First-principles data

Q: What does HSE06@PBE give for Mo2SeTe3 (space group P3m1, #156)?
A: The calculated energy band gap is 0.89 eV.

Task: estimate the r2SCAN result for Rb2PtC2 (space group P-3m1, #164) (on the lattice of K2PtC2).
Answer: calculated energy band gap 1.39 eV

Task: estimate the HSE06 result for GeSiO4 (space group Cmmm, #65) (on the lattice of SnSiO4).
Answer: calculated energy band gap 2.72 eV

Task: estimate the LDA+U result for ScBi2FeO6 (space group R3) (remark: not the ground state).
Answer: calculated energy band gap 1.87 eV

Q: What does HSE06@PBE give for SnCdO2 (space group P4mm, #99)?
A: The calculated energy band gap is 1.06 eV.

Q: What does PBE give for Ba2ZrNbO6 (space group P4/mmm, #123) (+1% uniaxial strain along [100])?
A: The calculated energy band gap is 0.00 eV.

Q: What does PBE give for antiperovskite Cr3GaN (space group Pm-3m)?
A: The calculated energy band gap is 0.00 eV.

Q: What does PBE+D3(BJ) give for MgZnSiO4 (space group Imma, #74)?
A: The calculated energy band gap is 3.27 eV.

Task: estimate the WC result for NiAs-type BiPt (space group P63/mmc, #194).
Answer: calculated energy band gap 0.00 eV
In experiments on BiPt (P63/mmc), the band gap is 0 eV (B8_1, a metal, no gap).

Task: estimate the PBE0@PBE result for α-lead fluoride (space group Pnma, #62).
Answer: calculated energy band gap 6.26 eV
In experiments on PbF2 (Fm-3m), the band gap is 5.84 eV (298 K, reflectance).

Q: What does mBJ give for Hg3SiO5 (space group P4/nmm, #129) (on the lattice of Cd3SiO5)?
A: The calculated energy band gap is 0.89 eV.

Q: What does r2SCAN give for NaAgSc2Te2Se2 (space group P4/mmm) (+3.6% shear strain between [110] and [001])?
A: The calculated energy band gap is 0.00 eV.

Task: estimate the GW (G0W0@PBE) result for rutile titanium dioxide (+2% uniaxial strain along [001]) (remark: doubtful: the step to a band edge, which was taken from another method's bands, may not hold here).
Answer: calculated energy band gap 3.00 eV
Measurements on unstrained TiO2 (rutile, P42/mnm) find a band gap of 3.02 eV.

Task: estimate the HSE06 result for WHfS4 (space group P-6m2, #187) (-1.6% biaxial strain in the (0001) plane) (remark: doubtful: the step to a band edge, which was taken from another method's bands, may not hold here).
Answer: calculated energy band gap 0.00 eV

Task: estimate the r2SCAN result for Sc2AlIn3N6 (space group P2/m, #10).
Answer: calculated energy band gap 1.44 eV

Task: estimate the r2SCAN+rVV10 result for WTi2VS8 (space group Cmm2, #35).
Answer: calculated energy band gap 0.00 eV